Calculated properties

Compound, Space group, System, Theory, Remark, Result, observed
tetragonal CuHgCl4, "P-4m2, #115", -, PBE+D3(BJ), doubtful, lattice constant a 4.057 Å; lattice constant c 9.297 Å, -
D023 ZrAl3, I4/mmm, -, r2SCAN, -, volume 17.2 Å³ per atom, volume 17.28 Å³/atom (diffraction)
hexagonal GeC, "P63/mmc, #194", at p = 1 GPa, rSCAN, -, calculated band gap 0.54 eV, -
orthorhombic InS, "Pnnm, #58", under +3% shear between [100] and [001], r2SCAN, -, energy relative to the unstrained cell 1.386 meV/atom; shear stress 0.571 GPa, -
cubic SrTiO3, Pm-3m, -, LDA, -, lattice constant a 3.862 Å; density 5.291 g/cm³; mean distance to the nearest neighbour 2.091 Å; shortest distance from O to its first shell of neighbours 1.931 Å; longest distance from O to its first shell of neighbours 1.931 Å, "a = 3.905 Å (cubic perovskite, single crystal, XRD), density 5.13 g/cm³ (specific gravity)"
tetragonal MgZn3O4, "P-4m2, #115", uniaxial strain ε = +3% along [110], MACE-MPA-0 (machine-learned potential), -, "energy relative to the unstrained cell 2.319 meV/atom; uniaxial stress, positive in tension 2.074 GPa", -
Y2GeSiO7, Cm, +3% uniaxial strain along [001], r2SCAN, -, longest distance from Ge to its first shell of neighbours 1.755 Å; mean transverse strain -1.003 %, -
orthorhombic Mn3Co2NiSi6, "Cmmm, #65", -, PBEsol, -, energy of formation -0.42 eV per atom, -
NiFe, Cm, -1% biaxial strain in the (001) plane, PBE, -, "density of states within about 0.2 eV of the Fermi level 0.803 states/eV per atom; spin polarisation near the Fermi level -58.54 %; largest spin moment on one atom 2.688 μB; energy relative to the unstrained cell 1.965 meV/atom; mean in-plane stress, positive in tension -2.575 GPa", "unstrained NiFe (alloy, Fm-3m): ordered moment 2.6 μB (for Fe, neutron diffuse scattering)"
orthorhombic GaAl5P6, "Pmm2, #25", -, PBEsol, without LO-TO splitting, top optical phonon 454 cm⁻¹, -
δ-AuSn, "P63/mmc, #194", under +1.5% shear between [0001] and [11-20], PET-OMat-S (machine-learned potential), without LO-TO splitting, top optical phonon 153 cm⁻¹, -
tetragonal Zn4ZrP2As2, "P4/mmm, #123", -, LAK, -, density of states within about 0.2 eV of the Fermi level 0.111 states/eV per atom, -
tetragonal NiPtAg2Cu4, "P4/mmm, #123", biaxially strained by +2.4% in the (001) plane, PBE, -, density of states within about 0.4 eV of the Fermi level 0.458 states/eV per atom, -
cubic ZrO2, -, -, vdW-DF-C09, -, energy of formation -3.73 eV per atom, "ZrO2 (baddeleyite, P21/c): formation enthalpy -1100.6 kJ/mol, or -3.8023 eV/atom"
Sn2SiN4, Fd-3m, -, MACE-MPA-0 (machine-learned potential), -, energy of formation -0.12 eV per atom, -
rhombohedral WSSe, "R3m, #160", biaxially strained by +1.5% in the (0001) plane, SevenNet-l3i5+D3(BJ) (machine-learned potential), without LO-TO splitting, top optical phonon 397 cm⁻¹, "WSSe (Janus 2H-type monolayer, P3m1): highest zone-centre phonon 420 cm⁻¹ (monolayer, 298 K, Raman)"
hexagonal Rb2Te, "P63/mmc, #194", at p = 6 GPa, revPBE+D3(BJ), -, mean electron mass 0.27 electron masses, -
rhombohedral LiAgCl2, "R-3m, #166", -, r²SCAN+D3(BJ), -, calculated smallest direct gap 3.638 eV, -
Co2AsBr, P3m1, at 4 GPa, rVV10, -, lattice constant a 3.560 Å; density 6.190 g/cm³; mean distance to the nearest neighbour 2.347 Å; mean distance from the Co site to its 7 nearest neighbours 2.460 Å, -
SnReO5, Amm2, -, SCAN, -, largest spin moment on one atom 0.000 μB, -
Na2ZnGe, Cmcm, +3.6% shear strain between [010] and [100], revPBE, doubtful, density of states within about 0.2 eV of the Fermi level 0.083 states/eV per atom, -
monoclinic Cu2SnS3, "Cm, #8", uniaxial strain ε = -2% along [100], SevenNet-l3i5 (machine-learned potential), -, "energy relative to the unstrained cell 1.351 meV/atom; uniaxial stress, positive in tension -1.030 GPa", -
monoclinic Cd2SSe, "Cm, #8", "Cm ordering, 50% unlike pairs", WC, -, energy of formation -0.60 eV per atom, -
orthorhombic HfTi5Si6, "Pmmm, #47", -, WC, -, calculated band gap 0.00 eV, -